Calculated properties

MACE-MPA-0 (machine-learned potential) gives HfZrTi₂O₈ (P1) an energy of mixing from ZrTiO4 and HfTiO4 in the Pc structure of 0.714 meV/atom. GGA-PBEsol gives the (110) surface plane of cubic zirconium carbide (11.6-Å-thick slab) a mean distance to the nearest neighbour of 2.268 Å, a distance between the film's outermost nuclei of 9.745 Å and a shortest distance between two atoms of 2.189 Å. GGA-PBEsol predicts that N_S (site 3 of 5) in CdHg₅S₅Se (P3m1) (1 out of 15) has a lattice constant a of 4.144 Å, a lattice constant c of 20.46 Å, a mean distance from the doped site to its 4 nearest neighbours of 2.196 Å and a change in volume per atom of -2.414 %. GGA-PBE predicts that TiCoPd₃Si₁₀ (Cm) has a lattice constant a of 6.556 Å, a lattice constant b of 3.785 Å and a lattice constant c of 19.04 Å. GGA-PBEsol predicts that a sheet of B2PN has an electron affinity of 3.24 eV. PET-OMat-S+D3(BJ) (machine-learned potential) predicts that the (100) surface plane of K₃Na₂Cl₅ (Immm) (6.2-Å-thick slab) has a surface energy of 0.41 J/m2. Measurements on Fe2O3 (R-3c) find a volume of 10.06 Å³/atom (diffraction). rigid-ion Morse (force field) gives iron(III) oxide (Fe₂O₃) (R3̄c) a volume of 9.5 Å³/atom. MACE-MPA-0 (machine-learned potential) predicts that the (100) surface plane of β-nickel diarsenide (7.1-Å-thick slab) has a surface energy of 1.16 J/m2. GGA-PBEsol predicts that C_N (site 1 of 2) in β-silicon nitride (6.25% C-doped) has a lattice constant a of 7.690 Å, a lattice constant c of 2.905 Å, a mean distance from the doped site to its 3 nearest neighbours of 1.815 Å and a change in volume per atom of 1.447 %. TPSS predicts that the (110) surface plane of chalcopyrite magnesium silicon nitride (6.5-Å-thick slab) has an ionization potential of 5.20 eV. GGA-PBEsol gives Hf2N2S (P63/mmc) (remark: without LO-TO splitting) a highest zone-center phonon of 634 cm-1. r²SCAN+D3(BJ) gives Ga₃AlAs₄ (Pm) (remark: doubtful: the result may have an error that comes from the set-up or the analysis) an electron effective mass of 0.11 m_e. GGA-PBEsol predicts that the (11-20) surface of PtCoOSe (R3m) (6.1 Å film) has a surface energy of 0.74 J/m2. GGA-PBE gives a neutral Cl interstitial in cubic BaCl2 (Fm-3m) (24-atom cell) a largest shift of a host atom of 0.093 Å. GGA-PBEsol gives neutral V_O (next to 2 Ir and 1 W) in IrWO₅ (Amm2) (28-atom supercell, referenced to the pure elements) a formation energy of 2.46 eV. AM05 predicts that the (100) surface of YRu2P2 (I4/mmm) (8.0 Å film) (remark: doubtful: it includes the strain energy of another functional's geometry) has a surface energy of 2.24 J/m2.